A 2D sheet of ZnGeCl₆ (lattice parameters set to CdGeCl₆ values) was studied in HSE06@PBE, where its calculated smallest direct gap equals 4.017 eV.
ordered Zr₀.₅Hf₀.₅O₂ (space group R-3m) was studied in GW (G0W0@PBE), where its calculated smallest direct gap equals 5.145 eV.
Within GGA-PBE, MgLaLuO4 (space group I4mm) (at 6 GPa) is found to have a calculated band gap of 2.9 eV.
Within GGA-PBEsol, HfMoN₂ (space group P-3m1) is found to have a volume of 11 Å³ per atom.
Within PBE+D3(BJ), Ag2PNS4 (space group Cm) (+0.8% biaxial strain in the (001) plane) is found to have a longest distance from N to its first shell of neighbours of 1.644 Å and a strain normal to the (001) plane of -0.986 %.
When Sn3PO4F3 (R3) is measured, a = 11.87, c = 4.69 Å (diffraction). Sn3PO4F3 (space group R3) was studied in GGA-PBE, where its lattice constant a equals 12.33 Å, its lattice constant c equals 4.725 Å, its density equals 4.069 g/cm³, its mean distance to the nearest neighbour equals 1.862 Å, its shortest distance from F to its first shell of neighbours equals 2.116 Å and its longest distance from F to its first shell of neighbours equals 2.323 Å.
As measured, BaPbO3 (C2/m) has a volume of 15.47 Å³/atom (diffraction). cubic barium metaplumbate was studied in MACE-MPA-0 (machine-learned potential), where its volume equals 16 Å³ per atom.
In experiments on LaYO3 (Pnma), the static permittivity is 29 (film, La2O3 and Y2O3 combined 1:1). Within GGA-PBEsol, LaYO3 (space group P3m1) (+1% biaxial strain in the (0001) plane) is found to have a static permittivity of 23.
Experiment gives unstrained Mo2FeB2 (P4/mbm) a = 5.807, c = 3.142 Å (powder) and a density of 8.441 g/cm³. molybdenum iron boride (space group P4/mbm) (under uniaxial strain of -1% in the [100] direction) was studied in GGA-PBEsol, where its lattice constant c equals 3.150 Å, its density equals 8.791 g/cm³, its mean distance to the nearest neighbour equals 2.107 Å, its shortest distance from Mo to its first shell of neighbours equals 2.299 Å, its longest distance from Mo to its first shell of neighbours equals 2.317 Å and its mean transverse strain equals 0.306 %.
sodium lutetium sulfide (space group R-3m) (under uniaxial strain of +4.5% in the [1-100] direction) was studied in HSE06@PBE, where its calculated band gap equals 3.4 eV.
HfZr4N5 (space group R-3m) (-2% biaxial strain in the (0001) plane) was studied in LDA, where its density of states within about 0.2 eV of the Fermi level equals 0.338 states/eV per atom.
Within MACE-MPA-0 (machine-learned potential), Ca3AlN3 (space group P4/mmm) is found to have a lowest optical phonon at the zone centre (negative if imaginary) of 105.5 cm⁻¹.
BiAlO3 (space group Pmm2) was studied in PBE+D3(BJ) (remark: doubtful), where its density of states within about 0.2 eV of the Fermi level equals 0.161 states/eV per atom.
Within GGA-PBEsol, HfTi₄C₂N₃ (space group R3m) (+1% (0001) biaxial strain) is found to have a volume of 10 Å³ per atom.
A sheet of V2Se2Te was studied in GGA-PBE, where its density of states at the Fermi level equals 0.735 states/eV per atom, its spin polarisation near the Fermi level equals 38.36 % and its largest spin moment on one atom equals 1.844 μB.
Within HSE06, CrMnO₄ (space group Cmmm) (under uniaxial strain of -2.25% in the [100] direction) is found to have a largest spin moment on one atom of 2.493 μB.
Within GGA-PBEsol, Fe₇Ru (space group P-6m2) is found to have a density of states within about 0.2 eV of the Fermi level of 1.112 states/eV per atom, a shear modulus (Hill average) of 198.1 GPa, a Young's modulus (Hill average) of 493.9 GPa, an elastic constant C11 of 588.8 GPa, an elastic constant C12 of 198.4 GPa and an elastic constant C13 of 173.3 GPa.
Na6MnCl8 (space group Fm-3m) (+3% uniaxial strain along [110]) was studied in MACE-MPA-0 (machine-learned potential), where its energy relative to the unstrained cell equals 1.817 meV/atom and its uniaxial stress, positive in tension equals 0.786 GPa.
Ba2CuCrF8 (space group Fmmm) (+0.75% biaxial strain in the (100) plane) was studied in PET-OMat-S (machine-learned potential), where its volume equals 18 Å³ per atom.
Within GGA-PBEsol, a 2D sheet of NbWTe₄ (uniaxial strain εyy = +0.75%, y in-plane and ⊥ shortest lattice vector) is found to have a lattice constant a of 3.518 Å, a lattice constant b of 6.158 Å, a mean distance to the nearest neighbour of 2.727 Å, a height between the outermost atoms of 3.825 Å, a shortest distance from W to its first shell of neighbours of 2.710 Å and a longest distance from W to its first shell of neighbours of 2.732 Å.
Within HSE06, Sn₄ZnS₅ (space group I4/mmm) is found to have a calculated smallest direct gap of 1.148 eV.
zinc germanium nitride (space group P3m1) (lattice parameters set to ZnSnN₂ values) was studied in PET-OMat-S (machine-learned potential), where its elastic constant C44 equals 60.15 GPa, its Poisson's ratio (Hill average) equals 0.131, its longitudinal speed of sound in a polycrystal equals 5.312 km/s, its transverse speed of sound in a polycrystal equals 3.462 km/s and its elastic Debye temperature equals 468.4 K.
ZnCd₅Te₆ (space group P31m) was studied in PBE+D3(BJ) (remark: doubtful: it includes the strain energy of another functional's geometry), where its energy of formation equals -0.3 eV per atom.
TaGe (space group F-43m) was studied in PET-OMAD-S (machine-learned potential), where its volume equals 24 Å³ per atom.